SrCaZnN2 in I4mm by optB86b-vdW -> volume 17.5 A^3/atom
C49-TiSi₂ by HSE12s+SOC -> calculated VBM–CBM gap 0.00 eV [lab value: band gap 0 eV (C49, metallic, no gap)]
VCo2Al in Fm-3m by AM05 -> heat of formation -0.42 eV atom⁻¹
HfTi₃C₂N₂ in P4/mmm by PBEsol (remark: without LO-TO splitting) -> ω_max(Γ) 718 cm^-1
VMn3Ge2C2 in P3m1 by r2SCAN -> unit cell dimension a 2.980 Å, c lattice constant 11.78 Å, density 7.058 g/cm^3, average nearest-neighbor distance ⟨dNN⟩ 2.145 Å
MgYCu₂ in P6₃/mmc by HSE06 (remark: doubtful: it includes the strain energy of another functional's geometry) -> heat of formation -0.21 eV atom⁻¹
Zn₅S₃Te₂ in R3m by GAM -> heat of formation -0.45 eV atom⁻¹
ZnGeO₃ ilmenite by r2SCAN -> volume 9.9 A^3/atom
LaAu₂Si₂ in I4/mmm by PBEsol -> heat of formation -0.72 eV atom⁻¹
stishovite (SiO2) in P42/mnm by r2SCAN (remark: without LO-TO splitting) -> ω_max(Γ) 958 cm^-1 [lab value: highest zone-centre phonon 966.2 cm⁻¹ (Raman)]
TiO in P-62m, ε_biax = -0.8% in the (10-10) plane by PET-MAD-S 1.6 (machine-learned potential) -> elastic strain energy 1.981 meV atom⁻¹, mean in-plane stress σ∥ (positive = tensile) -3.851 GPa
RbNaH2I4 in I222 by MACE-MPA-0 (machine-learned potential) -> Hill-averaged shear modulus GH 2.50 GPa, modulus of elasticity (Hill average) 6.80 GPa, νH 0.358, longitudinal wave velocity of the polycrystalline aggregate 1.810 km/s, polycrystalline transverse sound velocity 0.852 km/s, Debye characteristic temperature from elastic data 85.52 K
AlPOTe3 in P1 by PBEsol -> volume 28.1 A^3/atom
L12 Pt3In in Pm-3m by HISS+SOC -> calculated VBM–CBM gap 0.00 eV [lab value: band gap 0 eV (Cu3Au type, a metal, no gap)]
CoNi₂Ga in P4/mmm by PBEsol -> volume 11.0 A^3/atom
ScInZr₂C₄ in Cmmm, using the ScInZr₂N₄ cell parameters by rMS-RPBEl -> D(E) averaged from about 0.2 eV below to about 0.2 eV above EF 0.493 states/eV per atom
BaRhO₆I in P312 by PBEsol (remark: without LO-TO splitting) -> ω_max(Γ) 648 cm^-1
TiVTaS₆ in P3m1 by rVV10 (remark: without LO-TO splitting) -> ω_max(Γ) 383 cm^-1
Ni2In-type CaF₂ in P6₃/mmc by HSE06+BSE -> refractive index at 589 nm including excitonic effects 1.642 [lab value: CaF2 (Fm-3m): refractive index 1.434 (average index)]
Fe₃O₄ in Fd-3m by LDA (remark: doubtful: the run may have ended in a false, metastable or unconverged electronic or spin state) -> D(E) averaged from about 0.4 eV below to about 0.4 eV above EF 0.935 states/eV per atom, spin polarization near EF -84.53 %, highest spin moment of any atom 3.255 μB [lab value: ordered moment 3.82 μB (for Fe, A site, polarized neutron diffraction)]
wurtzite MgTe in P63mc by PBEsol -> average κL at room temperature 8.193 W/mK, κ_lat ⊥ c at room temperature 7.778 W/mK, phonon thermal conductivity along the c-axis at room temperature 9.022 W/mK, isotropic average of the lattice thermal conductivity tensor at room temperature in the absence of isotopic disorder 8.416 W/mK
Ge₅Si₃C₆ in Cm by PBEsol (remark: without LO-TO splitting) -> ω_max(Γ) 929 cm^-1
AgSn₂ in I4/mcm by PBEsol -> volume 22.9 A^3/atom
Rb2TeBr5Cl in I4 by r2SCAN -> average electron effective mass 0.49 m₀